Crystal; Symmetry; Case; Method; Remark; Result; expt.
Zr2HfSiO8; Pmm2; -; DFT (PBE); -; computed smallest direct gap 1.759 eV; -
KLaSn2O6; Amm2; on the lattice of KLaTi2O6; DFT (PBEsol); -; "mean distance to the nearest neighbour 2.091 Å; mean distance from the Sn site to its 6 nearest neighbours 1.959 Å"; -
HfSSe; C2/m; [010], [001] shear strain component = +2.25%; optB88-vdW; -; lowest optical phonon at the zone centre (negative if imaginary) 51.21 cm⁻¹; -
RuCoNiSi6; P3m1; +3.6% shear strain between [1-100] and [11-20]; DFT (PBE); -; "mean distance to the nearest neighbour 2.329 Å; shortest distance from Ru to its first shell of neighbours 2.395 Å; longest distance from Ru to its first shell of neighbours 2.512 Å"; -
Zn2SeTe; P3m1; under biaxial strain of +0.75% in the (11-20) plane; DFT (PBE); -; lowest optical phonon at the zone centre (negative if imaginary) 44.57 cm⁻¹; -
PdCo2Fe3; P4/mmm; -; WC; -; net moment 2.01 μB per atom; -
PbGa2GeI2; -; 2D sheet; DFT (PBE); -; computed band gap 0.00 eV; -
Ga4Se3S; P3m1; -; DFT-LDA; -; hole mass (harmonic mean over directions) 0.260 m_e; -
Pt3Co3Mn2; P-4m2; -; MACE-MPA-0 (machine-learned potential); -; lowest optical phonon at the zone centre (negative if imaginary) 88.02 cm⁻¹; -
Co6TiGe4Si2; P-6m2; -; r2SCAN meta-GGA; -; density of states within about 0.4 eV of the Fermi level 0.601 states/eV per atom; -
In3Lu; Pm-3m; -; LDA+U; -; density of states within about 0.2 eV of the Fermi level 0.426 states/eV per atom; -
MnCr2Sb3; P-3m1; under biaxial strain of -0.5% in the (0001) plane; DFT (PBEsol); -; strain normal to the (0001) plane 0.369 %; -
O3-type CrNaS2; R-3m; -; HSE06 hybrid DFT; -; net moment 0.75 μB per atom; -
Bi2SSeTe; -; sheet, +1.5% biaxial strain in its plane; DFT (PBEsol); -; "energy relative to the unstrained cell 2.854 meV/atom; mean in-plane stress, positive in tension 1.150 N/m"; -
ZrTi2PbO6; I-42m; -; DFT (PBE); -; net moment 0.14 μB per atom; -
Nowotny–Juza ZnLiN; -; under biaxial strain of -0.8% in the (110) plane; DFT (PBE); -; computed smallest direct gap 0.750 eV; unstrained ZnLiN (F-43m): band gap = 1.91 eV (at an unstated temperature)
GaIn3; Cmmm; under biaxial strain of -4.5% in the (100) plane; r2SCAN meta-GGA; -; "density of states within about 0.2 eV of the Fermi level 0.435 states/eV per atom; mean Fermi velocity 11.48 10⁵ m/s; mean in-plane stress, positive in tension -1.053 GPa"; -
AuAg2Bi2; Cmce; +1.2% biaxial strain in the (100) plane; DFT (PBEsol); -; "energy relative to the unstrained cell 2.299 meV/atom; mean in-plane stress, positive in tension 1.256 GPa"; -
3R-MoSe2; -; under biaxial strain of -2% in the (0001) plane; GFN1-xTB (tight binding); "doubtful: it relaxed to a cell whose proportions differ from the given one's by over 8%; without LO-TO splitting"; top optical phonon 296 cm⁻¹; MoSe2 (bilayer, P63/mmc): highest zone-centre phonon = 354 cm⁻¹ (few layers, 2 layers, 4 K, near-resonant Raman)
BiSb3Se2Te4; R3m; +3% biaxial strain in the (0001) plane; PBE+D3(BJ); -; "energy relative to the unstrained cell 11.77 meV/atom; mean in-plane stress, positive in tension 2.026 GPa"; -
Ti3ZrO8; P-4m2; -1.5% [110] uniaxial strain; DFT (PBEsol); -; "lattice constant a 3.814 Å; lattice constant c 9.920 Å; density 4.176 g/cm³; mean distance to the nearest neighbour 1.959 Å; shortest distance from Zr to its first shell of neighbours 2.006 Å; longest distance from Zr to its first shell of neighbours 2.198 Å"; -
Ge2STe; Cm; at p = 4 GPa; r2SCAN meta-GGA; -; "lattice constant a 7.160 Å; lattice constant b 3.946 Å; lattice constant c 12.94 Å; density 5.668 g/cm³; mean distance to the nearest neighbour 2.571 Å; shortest distance from S to its first shell of neighbours 2.432 Å"; -
NiCoFe2; R-3m; -; r2SCAN meta-GGA; -; "density of states within about 0.2 eV of the Fermi level 0.864 states/eV per atom; mean Fermi velocity 3.278 10⁵ m/s; spin polarisation near the Fermi level -70.57 %; largest spin moment on one atom 2.786 μB"; -
ZrHfGe2O8; I-4; -3% biaxial (001) strain at constant perpendicular cell length; r2SCAN meta-GGA; doubtful; "hole mass (harmonic mean over directions) 1.393 m_e; energy relative to the unstrained cell 40.02 meV/atom"; -